Calculated properties

Crystal	Symmetry	Case	Functional	Remark	Result	measured
TiCoGa5	#123	-	PBE	-	density of states within about 0.2 eV of the Fermi level 0.421 states/eV per atom	-
ilmenite TiNiO3	-	-	PBE	-	net magnetic moment 0.40 μB/atom	saturation moment per atom = 0.446 μB (in a saturating field, 1.5 K, pulsed-field magnetisation)
Pb2SnI6	#164	-	r2SCAN+rVV10	-	mean electron effective mass 0.37 m_e	-
cadmium dichloride	#166	under biaxial strain of +4.5% in the (0001) plane, other dimensions fixed	PBE+D3(BJ)	without LO-TO splitting	highest zone-center phonon frequency 205 cm-1	-
NbOBrI	-	2D slab, ε_biax = -1.5% in plane	PBEsol	-	electron affinity 4.55 eV	-
Sb	Pm-3m	-	LDA	-	volume 28.4 Å³/atom	volume = 31.55 Å³/atom (diffraction)
GaAl4P5	#44	at a pressure of 0.5 GPa	revTPSS	-	hole mass (harmonic mean over directions) 0.334 m_e	-
NiAs-type MoN	P63/mmc	-4.5% uniaxial strain along [1-100]	PBE	-	calculated band gap 0.00 eV	unstrained MoN (P63mc): band gap = 0 eV (a metal, no gap)